1. NbMo3Cu2Al6 in P3m1: r²SCAN atomic volume 14 Å3/atom
2. lithium cobalt germanide LiCo6Ge6 in #191: GGA-PBEsol atomic volume 12 Å3/atom [experiment: volume 13.12 Å³/atom (diffraction)]
3. Ba6Se4S in C2/m: GGA-PBEsol atomic volume 38 Å3/atom
4. intermetallic BaCa in #129: r²SCAN atomic volume 54 Å3/atom
5. intermetallic PdNi3 in #166: MEAM (force field) atomic volume 12 Å3/atom
6. FeB in I41/amd: GGA-PBEsol atomic volume 8 Å3/atom [experiment: FeB (Pnma): volume 8.23 Å³/atom (300 K, diffraction)]
7. yttrium antimonide Y2Sb in #129: PET-MAD-S 1.6 (machine-learned potential) atomic volume 29 Å3/atom
8. Cu2CdGeSSe3 in #8: PET-OMat-S (machine-learned potential) atomic volume 23 Å3/atom
9. indium tin telluride InSn2Te4 in #122: r²SCAN atomic volume 35 Å3/atom
10. cesium silver oxide CsAgO in #139: MACE-MPA-0 (machine-learned potential) atomic volume 28 Å3/atom [experiment: volume 26.96 Å³/atom (diffraction)]
11. tantalum osmium antimonide TaOsSb in #216: GGA-PBEsol atomic volume 20 Å3/atom
12. CoAg3Ti4 in C222: r²SCAN atomic volume 16 Å3/atom
13. intermetallic MoWRh4 in #2: r²SCAN atomic volume 14 Å3/atom
14. intermetallic DyTi2InGa3 in #42: PET-OMat-S (machine-learned potential) atomic volume 19 Å3/atom
15. indium gallium selenide InGaSe3 in #11: rVV10 atomic volume 28 Å3/atom
16. copper vanadium fluoride CuV2F12 in #2: r2SCAN+D3(BJ) atomic volume 12 Å3/atom
17. Rb2CdF4 in I4/mmm: PBEsol+D3 atomic volume 19 Å3/atom
18. silver gold aluminum antimonide Ag7AuAl2Sb in #8: HSE12s atomic volume 18 Å3/atom
19. tantalum platinum silicide TaPtSi in #62: HSE atomic volume 15 Å3/atom
20. AcOBr in #129: HSE atomic volume 23 Å3/atom [experiment: volume 22.62 Å³/atom (diffraction)]
21. TlHBr2 in #140: HSE atomic volume 29 Å3/atom
22. SnZnSSe in #156: r2SCAN+rVV10 atomic volume 26 Å3/atom
23. Sc4Ir2CuAgAl8 in #8: SevenNet-l3i5 (machine-learned potential) atomic volume 17 Å3/atom
24. K2O6IBr in #160: DFT-LDA atomic volume 16 Å3/atom
25. indium phosphide InP in #194: GGA-PBEsol atomic volume 21 Å3/atom [experiment: InP (F-43m): volume 25.41 Å³/atom (diffraction)]
26. BeNaAgSiSe4 in #82: GGA-PBEsol atomic volume 22 Å3/atom
27. scandium indium sulfide ScInS3 in #36: r2SCAN+D3(BJ) atomic volume 23 Å3/atom
28. Sr2HgGe in Fm-3m: GGA-PBEsol atomic volume 29 Å3/atom
29. intermetallic Zr3Au3Cu2 in #189: SevenNet-l3i5 (machine-learned potential) (remark: doubtful: it relaxed to a cell whose proportions differ from the given one's by over 8%) atomic volume 18 Å3/atom
30. yttrium scandium silicide YScSi in #139: PET-OMat-S (machine-learned potential) atomic volume 23 Å3/atom
31. Cu2HgGeSSe3 in #8: r²SCAN atomic volume 22 Å3/atom
32. hafnium titanium silicide HfTi2Si2 in #127: MACE-MPA-0 (machine-learned potential) atomic volume 16 Å3/atom